Calculated properties

According to GGA-PBEsol, BaCaMg2P2H2 (Imma) has a volume of 19.0 Å³ per atom.
At the LDA level, CuFeSb (R-3m) shows a density of states within about 0.4 eV of the Fermi level of 0.771 states/eV per atom, a spin polarisation near the Fermi level of -37.26 % and a largest spin moment on one atom of 1.742 μB. Experimentally, CuFeSb (P4/nmm) has an ordered moment of 1.5 μB (for Fe, neutron powder diffraction).
According to GGA-PBEsol, NbNiAl2 (I-4m2) has a density of states within about 0.4 eV of the Fermi level of 0.815 states/eV per atom, a shear modulus (Hill average) of 48.70 GPa, a Young's modulus (Hill average) of 132.0 GPa, an elastic constant C11 of 191.7 GPa, an elastic constant C12 of 160.6 GPa and an elastic constant C13 of 116.5 GPa.
At the HSE level, the point defect Cu_Nb in Nb3Te4 (P6_3/m) (site fraction 1/12) shows a density of states within about 0.4 eV of the Fermi level of 0.231 states/eV per atom.
At the HSE03 level, a (10-10)-oriented Be2Ru surface (P6_3/mmc) (slab thickness = 3.7 Å) shows a work function of 4.61 eV.
At the r²SCAN level, a neutral Ti vacancy (next to 2 Cu, 8 Ti and 2 Zn) in Ti6CuZn (P4/mmm) (32-atom cell) shows a mean outward shift of the defect site's first shell of neighbours of -0.047 Å and a largest shift of a host atom of 0.379 Å.
At the HISS level, a (111)-oriented Ba6Sr2Pd surface (Fm-3m) (slab thickness = 7.2 Å) shows a calculated band gap of 0.00 eV.
At the r²SCAN level, a (110)-oriented SrLa2 surface (I4/mmm) (slab thickness = 13.2 Å) shows a surface energy of 0.60 J/m².
According to r²SCAN, the neutral point defect P_As in InBPAs (Pmm2) (32-atom supercell) (remark: doubtful: the result may have an error that comes from the set-up or the analysis) has a mean outward shift of the defect site's first shell of neighbours of -0.091 Å.
According to r2SCAN+SOC, CeAu4Zn2 (I4/mmm) has a density of states within about 0.2 eV of the Fermi level of 0.564 states/eV per atom, a largest spin moment on one atom of 0.866 μB and a largest orbital moment on one atom, in size of 0.200 μB.
According to N12, Bi substituting for Ti (site 1 of 3) in Ti3NbAl2N2 (P3m1) (1 in 12) has a density of states within about 0.4 eV of the Fermi level of 0.465 states/eV per atom.
At the AM05 level, a (11-20)-oriented ZrMo2SiC4 surface (P3m1) (slab thickness = 5.1 Å) shows a density of states within about 0.2 eV of the Fermi level of 0.307 states/eV per atom.
According to r²SCAN, a (001)-oriented BaNiSn surface (P2_13) (slab thickness = 10.3 Å) has a surface energy of 0.83 J/m².
At the PBEsol+SOC level, a (100)-oriented CoCrAs2 surface (Pmn2_1) (slab thickness = 3.5 Å) shows a net magnetic moment of 0.64 μB per atom.
At the MS-B86bl level, a (11-20)-oriented SrAuAs surface (P-6m2) (slab thickness = 6.6 Å) shows a work function of 3.40 eV.
According to GGA-PBEsol, a (110)-oriented Bi3InSe6 surface (Cmc2_1) (slab thickness = 8.9 Å) has an ionization potential of 5.51 eV.